PtK₂C₂ in P3̄m1, +1.8% shear, axes [112̄0] and [11̄00] | SCAN | calculated smallest direct gap: 0.933 eV
orthorhombic tridymite (SiO₂) in C222₁, +2.25% shear, axes [001] and [010] | PBE0@PBE | calculated smallest direct gap: 8.063 eV; vs experiment: unstrained SiO2 (P42/mnm): optical gap 8.75 eV (single crystal, 290 K, optical absorption threshold)
AgNaK₄Cl₆ in Cmmm, +1.12% shear, axes [010] and [001] | PBE | calculated smallest direct gap: 3.515 eV
PtHfSe₄ in P3̄m1, (0001) biaxial strain, ε_∥ = -2.25%, ε_⊥ = 0 | LAK | calculated smallest direct gap: 1.239 eV
TiO₂ in Pnma, +1.5% isotropic strain within the (010) plane | SCAN | calculated smallest direct gap: 3.731 eV; vs experiment: unstrained TiO2 (anatase, I41/amd): smallest direct gap 3.98 eV (experiment quoted from earlier work)
ordered Ge₂.₅Si₀.₅N₄ in Pm | rev-vdW-DF2 | calculated smallest direct gap: 2.389 eV
Hf₂ScKO₆ in P4/mmm | HSE06 | calculated smallest direct gap: 3.634 eV
ordered CaZnS₁.₅Se₀.₅ in P3m1 | PBE+D3 | calculated smallest direct gap: 1.572 eV
As3GaN4 in P3m1 | r2SCAN (remark: doubtful: the gap is so narrow that the bands may be crossed or inverted) | calculated smallest direct gap: 0.495 eV
β-NaS, +1% strain along the [0001] axis, no transverse cell relaxation | HSE06 | calculated smallest direct gap: 2.327 eV
BiAsO₄ in I4̄ | revTPSS | calculated smallest direct gap: 3.526 eV
GaIn₂BiSe₆ in R3, +1.8% shear, axes [112̄0] and [0001] | PBE0@PBE | calculated smallest direct gap: 2.109 eV
1T-HfSe₂ | GW (G0W0 from PBE) | calculated smallest direct gap: 2.164 eV; vs experiment: smallest direct gap 2.02 eV (1T, reflectivity)
ordered W₀.₅Mo₀.₅Se₂ in P6̄m2, +1.2% isotropic strain within the (0001) plane | r2SCAN+rVV10 | calculated smallest direct gap: 1.252 eV; vs experiment: unstrained W0.5Mo0.5Se2 (alloy, P63/mmc): smallest direct gap 1.6 eV (80 K, reflectance)
MoSSe, two-dimensional (2D) nanosheet, +4.8% equibiaxial in-plane strain | HSE06@PBE | calculated smallest direct gap: 1.716 eV
LaOI in P4/nmm | HSE06 | calculated smallest direct gap: 4.460 eV; vs experiment: band gap 4.82 eV (powder, diffuse reflectance)
SiC in P3m1, +3% strain applied along the [0001] axis | GW (G0W0 from PBE) | calculated smallest direct gap: 3.767 eV; vs experiment: unstrained SiC (3C, F-43m): smallest direct gap 6.0 eV (298 K)
Lu₄S₅O in Cm | HSE06@PBE | calculated smallest direct gap: 3.320 eV
Rb2GeSe3 in C2/m, +1.5% biaxial strain in the (001) plane | PBE | calculated smallest direct gap: 1.617 eV
GaAs, constrained to the GaP lattice | B3LYP | calculated smallest direct gap: 2.517 eV; vs experiment: unstrained GaAs (sphalerite, F-43m): band gap 1.43 eV (at Γ)
RbLiTa2O6 in Pmm2, +2% uniaxial strain along [100], other dimensions held | PBE | calculated smallest direct gap: 2.275 eV
Hf2N2S in P63/mmc | PBE0 | calculated smallest direct gap: 3.605 eV
HgCu₂GeS₄ in I4̄2m, constrained to the Cu₂FeGeS₄ lattice | PBE | calculated smallest direct gap: 0.456 eV; vs experiment: unstrained HgCu2GeS4 (high-temperature orthorhombic, Pmn21): band gap 1.6 eV
CO₂ in C2, -4.5% isotropic strain within the (001) plane | PW91 | calculated smallest direct gap: 8.009 eV